First-principles data

[r2SCAN+rVV10] rhombohedral La₂GeI₂ (space group R3̄m, #166): energy barrier for interlayer sliding = 1.33 meV/Å²
[our DFT code (r2SCAN)] Zn/H/2-layer Si/GaP(110): electron barrier height = 1.02 eV
[HSE] tetragonal yttrium magnesium iodide (YMgI₅) (space group I4/m, #87): computed bandgap = 3.47 eV
[VASP (PBE, full mesh)] O in 7 µm of silicon, doped to 5.5e14 cm⁻³: position of the first defect level above the top of the valence band = 0.900 eV, EC − ET of the last level = 0.254 eV, dark current density (log10) = -19.2 A/cm²
[r2SCAN+rVV10] rhombohedral terbium aluminum chloride (TbAlCl₆) (space group R3̄, #148): formation energy from the elements = -2.21 eV per atom
[GGA-PBEsol] tetragonal sodium actinium sulfide (NaAcS₂) (space group I4₁/amd, #141): formation energy from the elements = -1.83 eV per atom
[DD-r2SCANH with spin-orbit coupling] trigonal Cs₂Mg₂S₃O₁₂ (space group P3, #143): computed bandgap = 8.84 eV
[r²SCAN] tetragonal yttrium rhodium germanide (YRh₂Ge₂) (space group I4/mmm, #139): volume = 17.4 Å³ per atom; vs experimental value: volume = 17.18 Å³/atom (diffraction)
[r2SCAN+rVV10] orthorhombic thallium zinc chloride (TlZnCl₃) (space group Pnma, #62): ρ = 5.18 g/cm³, signed distance to the hull of all other phases (positive above) = 19 meV atom⁻¹, energy of cohesion = 2.94 eV per atom
[GGA-PBE] Ba2Rh (space group Cmcm), (110) surface: γ_surf = 0.26 J/m²
[r2SCAN+rVV10] Hg2GaTaO6 (space group R-3): formation energy from the elements = -1.78 eV per atom
[VASP (PBEsol with hybrid band edges)] 10^19.4 cm⁻³ Ga-doped germanium grown at a temperature of 900 °C: log10 of the p-type carrier density in 1/cm³ = 19.40, acceptor ionization energy = 0.00817 eV